DFT results

r2SCAN+rVV10 predicts that PdSBr (C2/m) (-1.5% biaxial strain in the (001) plane) has a computed Eg^dir of 1.022 eV.
hybrid DFT (HSE06) predicts that MgGaSiN3 (Cc, No. 9) has a computed Eg^dir of 5.108 eV and a reciprocal of the direction-averaged inverse hole effective mass of 1.233 m0.
r2SCAN+D3(BJ) gives SiSe2 (silicon diselenide) (I-42d, No. 122) a computed Eg^dir of 2.824 eV.
In the lab, BiGaTeO6 (P312) shows a band gap of 3.49 eV (298 K, UV-vis diffuse reflectance). DD-r2SCANH predicts that BiGaTeO6 (P312, No. 149) has a computed Eg^dir of 4.507 eV.
rMS-RPBEl gives In2Ga4TeS3Se2 (Cm, No. 8) (+4.5% [010]/[001] shear strain) a computed Eg^dir of 1.475 eV.
r2SCAN+D3(BJ) predicts that C5H8S3 (C2/c, No. 15) has a computed Eg^dir of 2.508 eV.
hybrid DFT (HSE06) predicts that CaLaAuSSe2 (Cmcm, No. 63) (at 4 gigapascals) has a computed Eg^dir of 1.968 eV.
hybrid DFT (HSE06) predicts that Cu4Zr2Te5S (Cm, No. 8) ((001) biaxial strain, ε = +3%) has a computed Eg^dir of 1.102 eV, an elastic strain energy of 11.58 meV atom⁻¹ and a mean in-plane stress σ∥ (positive = tensile) of 2.550 GPa.